Calculated properties

PET-OMAD-S (machine-learned potential) gives Sc3Sb2 in R-3m an incompressibility of 54 GPa.

DFT (PBEsol) predicts that RbBaSrO6I in R3 has a mean atomic volume of 18.2 Å³/atom.

rVV10 gives SnPt2S4Se2 in P3m1 (+1.5% uniaxial strain along [1-100]) (remark: without LO-TO splitting) a highest Γ-point phonon frequency of 308 cm⁻¹.

DFT (PBEsol) gives CdZn3Se4 in R3m (+1.2% biaxial strain in the (11-20) plane) a mean atomic volume of 24.0 Å³/atom.

PET-OMAD-S (machine-learned potential) predicts that HfVTi2N4 in I4/mmm (remark: not the ground state) has a lowest optical phonon frequency at Γ (imaginary shown as negative) of -95.34 cm⁻¹.

SevenNet-l3i5 (machine-learned potential) predicts that CaSc2Ni3 in P4/mmm has a mean atomic volume of 17.6 Å³/atom.

mBEEF gives Au6Sb3Te2Se in Cm a mean atomic volume of 22.5 Å³/atom.

r2SCAN meta-GGA predicts that PNO in Cc has a lowest optical phonon frequency at Γ (imaginary shown as negative) of 224.0 cm⁻¹, a lattice thermal conductivity at 300 K, averaged over x, y and z of 53.98 W m-1 K-1 and an isotopically pure lattice thermal conductivity κ_pure at 300 K, averaged over x, y and z of 54.04 W m-1 K-1.

MACE-MPA-0 (machine-learned potential) predicts that Sr4Pd3PtAs4 in C2 has a transverse wave speed cT in a polycrystalline solid of 1.994 km/s and an elastic Debye temperature θD of 230.3 K.

MACE-MPA-0 (machine-learned potential) predicts that MgZr3N in Pmmm has a lowest optical phonon frequency at Γ (imaginary shown as negative) of 99.56 cm⁻¹.

DFT-LDA predicts that LaTiPt2Zn in I-4m2 has a mean atomic volume of 18.8 Å³/atom.

HSE06 hybrid DFT predicts that Mg3Cd4S5Se2 in R3m has a calculated band gap Eg of 2.57 eV.

HSEsol gives orthorhombic OsB2 a mean atomic volume of 8.9 Å³/atom. As measured, OsB2 (Pmmn) has a volume of 9.18 Å³/atom (diffraction).

DFT-LDA predicts that CaZn3S4 in Amm2 (remark: doubtful: it includes the strain energy of another functional's geometry) has an E_f of -1.06 eV atom⁻¹.

BEEF-vdW predicts that YPdMgGe2 in I-4m2 has an E_f of -0.66 eV atom⁻¹.

r2SCAN meta-GGA gives CuAlSnS4 in I-4 (on the lattice of CuAlSnSe4) a calculated Eg^dir of 1.183 eV.